Within PBEsol, a (100)-oriented slab of tricopper silicide (ca. 7 Å thick, outermost copper exchanged for silver) is found to have a work function of 4.72 eV.

Within PBEsol, the (100) facet of Co2NiSi6 (space group I4/mmm, #139) (film thickness 5.6 Å) is found to have a work function of 4.94 eV.

Within r2SCAN, the (110) facet of titanium (space group Fm-3m, #225) (film thickness 11.5 Å) is found to have a work function of 3.29 eV. As measured, Ti (phase not stated) has a work function of 4.16 eV (thermal work function, thermionic).

The (100) facet of SrLaCuO4 (space group I4mm, #107) (film thickness 9.5 Å) was studied in r2SCAN, where its work function equals 4.03 eV.

Within PBE, the (111) surface of Ni (space group Fm-3m) (4.1 Å film) is found to have a work function of 5.04 eV. Experiment gives it a work function of 5.35 eV (fcc, (111) face).

Within PBEsol, the (010) facet of NbRu3Al2 (space group Cmmm, #65) (film thickness 19.1 Å) is found to have a work function of 4.74 eV.

The (110) facet of YAlSi (space group Cmcm, #63) (film thickness 14.9 Å) was studied in LDA, where its work function equals 4.21 eV.

Within PBEsol, the (100) facet of Cu2TlSe2 (space group I4/mmm, #139) (film thickness 5.7 Å) is found to have a work function of 5.15 eV.

Within PBE, the (11-20) surface of WMoN2 (space group P63/mmc) (5.6 Å film) is found to have a work function of 3.93 eV.

Within PBE+D3(BJ), a 2D sheet of VPBr (space group P63mc, #186) (1 monolayer) (remark: doubtful) is found to have a work function of 4.13 eV.

Within r2SCAN, the (100) facet of RuCuAl4 (space group I422, #97) (film thickness 11.9 Å) is found to have a work function of 4.26 eV.

The (110) surface of HfPtBi (space group I4mm) (7.2 Å film) was studied in WC, where its work function equals 4.03 eV.

The (0001) facet of Co2Ni (space group P-3m1, #164) (film thickness 12.0 Å) was studied in r2SCAN, where its work function equals 5.20 eV.

A 2D sheet of black arsenic (N = 3 layers) was studied in LDA, where its work function equals 4.35 eV. Measurements on As (R-3m) find a work function of 4.72 eV (photoelectric).

The (10-10) surface of CaGa2 (space group P63/mmc) (7.7 Å film) was studied in LDA, where its work function equals 4.49 eV.

The (11-20) surface of Zr2Rh2BiSb (space group R3m) (6.8 Å film) was studied in revPBE, where its work function equals 3.80 eV.

The (010) facet of orthorhombic platinum silicide (film thickness 3.6 Å) was studied in optB88-vdW, where its work function equals 5.25 eV. When PtSi (Pnma) is measured, the work function is 5.4 eV (300 K).

Within PBE, the (001) facet of NiCu4 (space group C2/m, #12) (film thickness 10.9 Å) is found to have a work function of 4.46 eV.

A sheet of MnBi2S2Te2 (space group R3m) (2 layers) was studied in rev-vdW-DF2 (remark: doubtful), where its work function equals 3.97 eV.

Within PBEsol, the (010) facet of Ti2TaMo3 (space group Cmmm, #65) (film thickness 6.9 Å) is found to have a work function of 4.75 eV.

Within LDA, the (100) facet of marcasite-type osmium diantimonide (film thickness 11.9 Å) is found to have a work function of 4.63 eV.

A (100)-oriented slab of NbWO4 (~11 Å slab cut parallel to {110} of the tetragonal parent structure, with S occupying the outermost O sites) was studied in PBE, where its work function equals 4.91 eV.

The (010) facet of GeSi4C (space group Cm, #8) (film thickness 5.4 Å) was studied in LDA, where its work function equals 5.10 eV.

Within PBEsol, the (100) facet of AgCu2AuSn2 (space group I4mm, #107) (film thickness 8.2 Å) is found to have a work function of 4.45 eV.